First-principles data

[r2SCAN+rVV10] Y2O3 (Pbcn): volume per atom = 14.0 Å³/atom [expt.: Y2O3 (Ia-3): volume 14.91 Å³/atom (diffraction)]
[DFT-PBE] In6GeS (No. 187), at 0.5 GPa: unit cell dimension a = 4.882 Å, lattice parameter c = 12.13 Å, density = 5.262 g/cm^3, ⟨dNN⟩ = 2.745 Å, shortest Ge–X distance (X in the first shell) = 2.769 Å, maximum first-shell bond length around germanium = 2.819 Å
[rigid-ion Morse (force field)] Li2CaSiO4 (No. 152), -1.2% [0001] uniaxial strain: strain-induced change in total energy = 0.649 meV per atom, σ (uniaxial, tension positive) = -1.537 GPa
[DFT-PBE] ZrSi2O6 (C2): density = 2.748 g/cm^3, ⟨dNN⟩ = 1.667 Å, unit cell dimension a = 9.977 Å, b = 5.003 Å, lattice parameter c = 5.898 Å, angle between the a and c axes of the conventional cell = 91.81 °
[DFT-r2SCAN] Mn2NiCuSb2 (No. 160), +1.6% [0001] uniaxial strain: magnetic moment = 1.50 Bohr magnetons per atom
[DFT-PBEsol] SnGeSe2, 2D form, in-plane strain: +2%, biaxial (remark: doubtful): ionization potential (IP) = 4.81 eV
[DFT-r2SCAN] α-TiO (C2/m), +1% biaxial strain in the (001) plane: volume per atom = 10.9 Å³/atom [expt.: unstrained TiO (C2/m): volume 10.80 Å³/atom (diffraction)]
[DFT-PBE] Ti2CN (No. 123): electronic density of states near the Fermi level (within about 0.2 eV) = 0.309 states/eV per atom, average Fermi velocity = 6.077 10⁵ m/s
[MACE-MPA-0 (machine-learned potential)] defect chalcopyrite ZnIn2Se4: formation enthalpy = -0.61 eV atom⁻¹
[DFT-PBEsol] HfZrTi2O8 (No. 6), +1.5% [001]/[010] shear strain: ⟨dNN⟩ = 1.884 Å, shortest Ti–X distance (X in the first shell) = 1.791 Å, maximum first-shell bond length around titanium = 1.998 Å
[PET-OMat-S (machine-learned potential)] GeSi4 (No. 160), +3.38% [11-20]/[1-100] shear strain: strain-induced change in total energy = 4.717 meV per atom, shearing stress (τ) = 2.089 GPa
[DFT-PBE] In2GaSe3 (No. 164): electronic density of states near the Fermi level (within about 0.2 eV) = 0.387 states/eV per atom